Computed values

SrFe4O7 (C2/c) / PBE+U / net spin moment: 0.00 μB per atom
InSbNAs (P3m1) / PBE / Hill shear modulus: 18.92 GPa / VRH-averaged elastic modulus E: 51.59 GPa / C11: 89.79 GPa / C12: 68.01 GPa / C13: 34.36 GPa / C33: 113.8 GPa
InAg2 (Pmm2), (100) in-plane biaxial strain of +2.4% / SCAN / N(E) within ~0.4 eV of E_F: 0.286 states/eV per atom
AlSc5N6 (Cm) / r²SCAN / directional harmonic mean hole mass ⟨1/m_h*⟩⁻¹: 0.383 m_e
Ni2PdPtGe4 (Pm), (001) in-plane biaxial strain of +1.5% / PBEsol / N(E) within ~0.2 eV of E_F: 0.291 states/eV per atom / E(ε) − E(0): 3.965 meV per atom / average in-plane stress (tensile positive): 2.916 GPa
AlGaIn2N4 (R3m) / r²SCAN / calculated minimum vertical band gap: 0.683 eV
In2AlGaO6 (R3), -2% biaxial strain in the (0001) plane / PBEsol / E(ε) − E(0): 12.17 meV per atom / average in-plane stress (tensile positive): -9.000 GPa
NiAs-type NiS, (0001) in-plane biaxial strain of +1.2% / r²SCAN / V/N: 13.3 Å3/atom [lab value: unstrained NiS (P63/mmc): volume 13.60 Å³/atom (diffraction)]
AlNa3P2 (C2/c), under biaxial strain of -4.5% in the (001) plane, other dimensions fixed / r²SCAN / directional harmonic mean hole mass ⟨1/m_h*⟩⁻¹: 1.449 m_e / average in-plane stress (tensile positive): -3.818 GPa
ZnSiN2 (R3m) / PBE / calculated minimum vertical band gap: 0.737 eV
4H-ZnS (P63mc), started as P63mc / PBEsol / calculated band-gap energy: 2.12 eV [lab value: band gap 3.85 eV (4H)]
ordered W0.5Mo0.5Si2 (C2/m), (001) in-plane biaxial strain of +2.25% / PBEsol / N(E) within ~0.2 eV of E_F: 0.121 states/eV per atom